Computed values

[DFT (PBEsol)] Na3Cu5O4 [Cm]: lattice constant a = 5.727 Å, lattice constant b = 6.043 Å, lattice constant c = 9.524 Å, density = 4.559 g/cm³, mean distance to the nearest neighbour = 1.940 Å, β of the conventional cell = 95.14 °
[rigid-ion Morse (force field)] ZnMgO2 [Pmc2_1, #26], uniaxially strained by +2% along [100] (remark: without LO-TO splitting): highest zone-center phonon = 636 cm-1
[HSE06@PBE] Nb2O5 [I4/mmm]: theoretical smallest direct gap = 2.890 eV [observed: Nb2O5 (orthorhombic T-phase, Pbam): band gap = 3.42 eV (powder, UV-vis spectroscopy)]
[r²SCAN+rVV10] WSiC2 [R3m, #160] (remark: doubtful: it includes the strain energy of another functional's geometry): formation energy = 0.3 eV/atom
[r2SCAN meta-GGA] LuS [F-43m]: density of states within about 0.2 eV of the Fermi level = 0.445 states/eV per atom, mean Fermi velocity = 6.411 10⁵ m/s, energy relative to the rocksalt structure = 381.3 meV/atom
[MACE-MPA-0 (machine-learned potential)] monoclinic ZrO2 [P21/c]: volume = 12 Å³/atom [observed: volume = 11.70 Å³/atom (diffraction)]
[MACE-MPA-0 (machine-learned potential)] W3V2TiN6 [Imm2, #44], uniaxially strained by -1.5% along [001]: energy relative to the unstrained cell = 3.255 meV/atom, uniaxial stress, positive in tension = -7.499 GPa
[r2SCAN meta-GGA] Ge3Sn [P-6m2]: formation energy = 0.1 eV/atom